ScBa2O3Cl (space group P4/nmm) was studied in DFT-PBEsol, where its hole eff. mass (directional harmonic avg.) equals 2.416 m_e, its VRH shear modulus G equals 38.84 GPa, its E_VRH equals 98.97 GPa, its elastic stiffness constant C11 equals 141.8 GPa and its elastic stiffness constant C12 equals 66.55 GPa. CV2 (space group P-3m1) (+3.6% shear, axes [0001] and [1-100]) was studied in DFT (r2SCAN), where its theoretical energy gap equals 0.00 eV. In the lab, unstrained VC0.5 (alloy, orthorhombic, Pbcn) shows a band gap of 0 eV (a metal, no gap). H4NiO2Br2 (space group C2/m) was studied in HISS, where its theoretical energy gap equals 4.39 eV. Within DFT (r2SCAN), the barium gold silver germanide BaAuAgGe2 (space group I-4m2) is found to have an e-ph resistivity at 300 K (I ∥ ab) of 27.47 μΩ·cm, a phonon-induced electrical resistivity in the c direction at 300 K of 14.17 μΩ·cm, an electron-phonon coupling strength λ of 0.495 and an electronic MFP λ_e (T = 300 K) of 7.525 nm. Within DFT-PBEsol, the Sc-Pt-Cd compound ScPtCd (space group I4mm) is found to have a lowest ω_opt(Γ) (< 0 if imaginary) of 108.1 cm-1. NiCoYLaSe6 (space group R3) was studied in DFT (r2SCAN), where its ρ_calc equals 6.525 g/cm³, its ⟨d_NN⟩ equals 2.538 angstrom, its cell length a equals 7.130 angstrom, its c-axis length equals 14.21 angstrom, its average distance between La and its 11 nearest neighbours equals 3.209 angstrom and its average distance between Y and its 11 nearest neighbours equals 3.167 angstrom. Within DFT-PBEsol, Ga9NAs8 (space group P31m) ((10-10) in-plane biaxial strain of +0.8%) (remark: doubtful: differences from other cells or methods may come from unequal k-meshes, smearings or other settings) is found to have a lowest ω_opt(Γ) (< 0 if imaginary) of 54.10 cm-1. alpha-tungsten diphosphide ((100) in-plane biaxial strain of -3%) was studied in DFT-PBEsol (remark: without LO-TO splitting), where its highest-frequency Γ mode without LO–TO splitting equals 486 cm-1. In the lab, unstrained WP2 (C2/m) shows a highest zone-centre phonon of 508 cm⁻¹ (single crystal, Raman scattering). Within DFT (r2SCAN), Al2AgLiTeSe3 (space group Cm) is found to have a formation enthalpy of -0.88 eV atom⁻¹. the Mg-Cu-Au-Bi compound Mg6Cu2AuBi3 (space group Immm) was studied in hybrid DFT (HSE06), where its theoretical energy gap equals 0.00 eV. MgAgAs-type PtTiGe ([001] axis strained by +2%, remaining dimensions unchanged) was studied in hybrid DFT (HSE06), where its lowest ω_opt(Γ) (< 0 if imaginary) equals 194.2 cm-1. Within EAM (force field), Co4CuAgAl2 (space group Cmmm) is found to have a bulk modulus of 115 GPa.